Co2NiSi6 (Cmmm) by r²SCAN (remark: doubtful: it includes the strain energy of another functional's geometry) -> relative energy vs. I4/mmm ordering -3.250 meV per atom
Ta3NbO10 (Pm), +0.8% (001) biaxial strain by LDA -> hole eff. mass (directional harmonic avg.) 2.044 mₑ, strain-induced change in total energy 1.852 meV per atom, average in-plane stress (tensile positive) 2.649 GPa
Li2CoGeO4 (P2/m), +1% uniaxial strain along [010] by PBE -> total magnetic moment per atom 0.38 Bohr magnetons per atom
zirconium oxysulfide (ZrOS) (P213), -0.75% [111] uniaxial strain by PBE -> a-axis lattice constant 5.744 angstrom, volumetric mass density 4.881 g cm⁻³, mean distance to the closest neighbouring atom 2.259 angstrom, d_min(O–first shell) 2.091 angstrom, largest O–ligand distance in the first coordination shell 2.100 angstrom, average lateral strain 0.244 % [experimental value: unstrained ZrOS (cubic, P213): density 4.87 g/cm³; unstrained ZrOS (P213): a = 5.696 Å (diffraction)]
yttrium indium oxide (YInO3) (R32) by r²SCAN (remark: without LO-TO splitting) -> highest-frequency Γ mode without LO–TO splitting 593 cm⁻¹ [experimental value: YInO3 (P63cm): highest zone-centre phonon 611 cm⁻¹ (powder, 295 K, Raman)]
fct CoPt by r2SCAN+rVV10 -> total magnetic moment per atom 1.21 Bohr magnetons per atom [experimental value: net moment 1.2 μB/atom]
Na2MoO3 (C2/m) by rSCAN (remark: doubtful: it includes the strain energy of another functional's geometry) -> formation enthalpy -2.00 eV atom⁻¹
KLuHf2O6 (Pmm2) by RPBE -> calculated bandgap energy 4.05 eV
HZO (HfZrO4) (I-4m2) by PBEsol -> frequency of the lowest Γ-point optical mode (negative values denote imaginary frequencies) 124.8 cm⁻¹, relative permittivity ε_r (electronic contribution, averaged over directions) 4.332, polarization-averaged long-wavelength refractive index 2.081
FeZnAsCl (Cm), cell parameters taken from MnZnAsCl by PBE+D3(BJ) -> mean distance to the closest neighbouring atom 2.409 angstrom, ⟨d⟩ from the Fe site to its 4 NNs 2.468 angstrom
GeSi2 (P-3m1), -2.4% [1-100] uniaxial strain by Tersoff (force field) -> frequency of the lowest Γ-point optical mode (negative values denote imaginary frequencies) 112.9 cm⁻¹
WMo3Se8 (Pmm2) by PBEsol0 -> calculated smallest direct gap 2.210 eV
VWO5 (I4mm) by PBE -> a-axis lattice constant 5.129 angstrom, unit-cell parameter c 8.998 angstrom, volumetric mass density 4.416 g cm⁻³, mean distance to the closest neighbouring atom 1.831 angstrom
WHf2SiO8 (P3), cell parameters taken from WGe2SiO8 by rev-vdW-DF2 (remark: doubtful: the gap is so narrow that the bands may be crossed or inverted) -> calculated smallest direct gap 0.027 eV
palladium silicide (Pd2Si) (Fm-3m), +1.5% equibiaxial strain in (001), other strain components zero by PBEsol -> frequency of the lowest Γ-point optical mode (negative values denote imaginary frequencies) 176.7 cm⁻¹
InGaO3 (Cm), -1.5% uniaxial strain along [010] by PBE+D3 -> electron band mass 0.16 mₑ
GaAlInP3 (P3m1) by WC -> calculated bandgap energy 1.08 eV
niobium carbide (NbC) (P-6m2), cell parameters taken from WC by PBEsol -> density of states N(E) averaged over approximately E_F ± 0.2 eV 0.675 states/eV per atom, ⟨v_F⟩ 4.350 10⁵ m/s
Sb2STe2 (R3m) by LDA -> calculated smallest direct gap 0.447 eV
tantalum (Ta) (Im-3m), +4.5% equibiaxial strain in (110), other strain components zero by PET-OMat-S (machine-learned potential) -> strain-induced change in total energy 82.92 meV per atom, average in-plane stress (tensile positive) 14.73 GPa
Mn3RuGe4 (R3), under 4 GPa by PBE -> total magnetic moment per atom 0.85 Bohr magnetons per atom
CdMnTe2 (I-42d) by LDA (remark: not the ground state) -> atomic volume 31.5 A^3/atom
HfZr3S8 (P-42m) by PBE -> atomic volume 20.7 A^3/atom
Al2PN (P-4m2) by MACE-MPA-0 (machine-learned potential) (remark: without LO-TO splitting) -> highest-frequency Γ mode without LO–TO splitting 532 cm⁻¹